Computed values

According to HSE, AsNO in No. 24 (keeping the PNO lattice) has a calculated electronic band gap of 4.1 eV.
According to HSE, BaSr2ZrSn2O9 in P3m1 has a calculated min. direct gap of 5.078 eV.
According to GGA-PBEsol, ordered Cs0.2Rb0.2Li0.6I in No. 8 (remark: without LO-TO splitting) has a maximum zone-center phonon frequency (no LO-TO splitting) of 312 cm-1.
At the GGA-PBEsol level, ordered Mg0.5Cd0.25Zn0.25Te in No. 25 shows a speed of sound (shear waves, polycrystal) of 1.732 km/s and a Debye temperature derived from elastic moduli of 182.2 K.
According to PET-OMat-S (machine-learned potential), CaAgZnSi2 in I-4m2 (-1.5% biaxial strain in the (001) plane) has a minimum optical phonon frequency ω_min at the Γ point (imaginary modes negative) of 93.35 cm-1.
At the SevenNet-0 (machine-learned potential) level, MnNi2Ga in No. 123 (keeping the MnIr2Ga lattice) (remark: doubtful: it relaxed to a cell whose proportions differ from the given one's by over 8%; without LO-TO splitting) shows a maximum zone-center phonon frequency (no LO-TO splitting) of 194 cm-1.
According to r²SCAN, delafossite PdCoO2 in R-3m (at 5 GPa) has a D(E) averaged from about 0.2 eV below to about 0.2 eV above E_F of 0.116 states/eV per atom, a Drude plasma energy ħω_p averaged over directions of 3.868 eV, an unscreened plasma energy in the basal plane of 4.734 eV, a direction-averaged ρλ of 22.97 10⁻¹⁶ Ω m² and a resistivity–mean free path product in the basal plane of 15.34 10⁻¹⁶ Ω m². Experimentally, PdCoO2 (R-3m) has a plasma energy of 4.13 eV (in the basal plane, at 295 K, from the optical conductivity, on a single crystal). Experimentally, PdCoO2 (R-3m) at ambient pressure has a plasma energy of 4.09 eV (single crystal, in the basal plane, Drude fit to the optical conductivity).
At the r²SCAN level, β-dialuminium titanium pentaoxide in No. 63 (+1.2% axial strain in the [010] direction) shows a maximum distance from O to its first-shell neighbors of 2.144 Å and a strain averaged over the two transverse directions of -0.268 %.
According to DFT-LDA, ordered Cs0.5K0.5LiTe in No. 164 has an enthalpy of formation of -1.1 eV/atom.
At the HISS level, Cd2AsCl in I-42d shows a stiffness matrix element C33 of 57.39 GPa, a stiffness matrix element C44 of 14.86 GPa and a Voigt-Reuss-Hill Poisson ratio ν_VRH of 0.375.
At the PET-MAD-S 1.6 (machine-learned potential) level, TiTa2Si2C5 in No. 156 shows a minimum optical phonon frequency ω_min at the Γ point (imaginary modes negative) of 82.79 cm-1.
At the OFR2 level, ScRhCuMg in No. 216 shows an atomic volume of 16 Å³ per atom.
At the HSEsol+SOC level, Cs2AuCdI in P4/nmm (at 2 GPa) shows a calculated electronic band gap of 0.0 eV.
At the DFT-LDA level, Mn3Pt2 in No. 123 (keeping the Mn3Ni2 lattice) shows a D(E) averaged from about 0.2 eV below to about 0.2 eV above E_F of 1.615 states/eV per atom, a spin polarization near E_F of 12.45 % and a largest local spin magnetic moment μ_spin of 2.591 μ_B.
According to MACE-MPA-0 (machine-learned potential), ordered CdSnS0.5Se1.5 in No. 25 has a minimum optical phonon frequency ω_min at the Γ point (imaginary modes negative) of -65.05 cm-1.
According to PET-MAD-S 1.6 (machine-learned potential), SnSi2CGe2 in Imm2 has a bulk modulus K of 94 GPa.
At the GGA-PBEsol level, In6GaAs7 in R3m shows a minimum optical phonon frequency ω_min at the Γ point (imaginary modes negative) of 24.80 cm-1, an isotropic average of the lattice thermal conductivity tensor at 300 K of 14.25 W m-1 K-1, a lattice thermal conductivity perpendicular to the c axis at 300 K of 14.78 W m-1 K-1, a lattice thermal conductivity in the c direction at 300 K of 13.18 W m-1 K-1 and an isotropic average of the lattice thermal conductivity tensor at 300 K in the absence of isotopic disorder of 14.28 W m-1 K-1.
At the r²SCAN level, Na2Pt2P2SO7 in No. 8 shows a mass density of 4.806 g/cm3, a mean nearest-neighbour (NN) spacing of 1.788 Å, a unit-cell parameter a of 9.422 Å, a lattice parameter b of 8.727 Å, a c-axis length of 6.879 Å and a conventional unit cell angle β of 128.3 °.
At the PET-OMat-S (machine-learned potential) level, CaPd2P4 in No. 139 (keeping the BaPd2P4 lattice) (remark: without LO-TO splitting) shows a maximum zone-center phonon frequency (no LO-TO splitting) of 450 cm-1.
According to GGA-PBEsol, corundum V2O3 in R-3c (-2% biaxial strain in the (10-10) plane) has a minimum optical phonon frequency ω_min at the Γ point (imaginary modes negative) of 211.6 cm-1.
At the GGA-PBEsol level, titanium(III) nitride (TiN) in No. 187 shows a D(E) averaged from about 0.2 eV below to about 0.2 eV above E_F of 0.687 states/eV per atom, a mean Fermi speed of 2.752 10⁵ m/s, a spin polarization near E_F of 27.35 % and a largest local spin magnetic moment μ_spin of 0.279 μ_B.
At the HSE level, ordered In0.5Al0.5P0.25Sb0.75 in No. 156 (remark: doubtful: it includes the strain energy of another functional's geometry) shows an enthalpy of formation of -0.2 eV/atom.
According to revTPSS, YCo2P2 in I4/mmm has a net magnetization of 0.3 μ_B/atom.
At the GGA-PBEsol level, HfCuAl5 in No. 123 shows an enthalpy of formation of -0.2 eV/atom.
At the HSE level, ZrHf2Mo in No. 123 (remark: without LO-TO splitting) shows a maximum zone-center phonon frequency (no LO-TO splitting) of 168 cm-1.
At the GGA-PBEsol level, MgCd2S2Se in No. 44 shows a G_Hill of 16.63 GPa, a polycrystalline Young's modulus (Hill) of 45.44 GPa, a Voigt-Reuss-Hill Poisson ratio ν_VRH of 0.367, an aggregate compressional wave velocity V_P of 4.277 km/s and a speed of sound (shear waves, polycrystal) of 1.963 km/s.
At the r²SCAN level, ordered Zn0.5Cd0.25Hg0.25S0.75Se0.25 in No. 6 (remark: without LO-TO splitting) shows a maximum zone-center phonon frequency (no LO-TO splitting) of 313 cm-1.
At the HSE level, ordered NaTa0.5Nb0.5O3 in No. 44 shows an atomic volume of 12 Å³ per atom.
At the vdW-DF2 level, LaCoGa5 in No. 123 shows an enthalpy of formation of -0.3 eV/atom.
According to HSE, CsCuC2 in No. 123 has a calculated electronic band gap of 2.9 eV.
At the Stillinger-Weber (force field) level, ordered Cd0.75Hg0.25S0.25Te0.75 in No. 156 shows an atomic volume of 31 Å³ per atom.
According to HSE, CuNi3In4 in Im-3m has a calculated electronic band gap of 0.0 eV.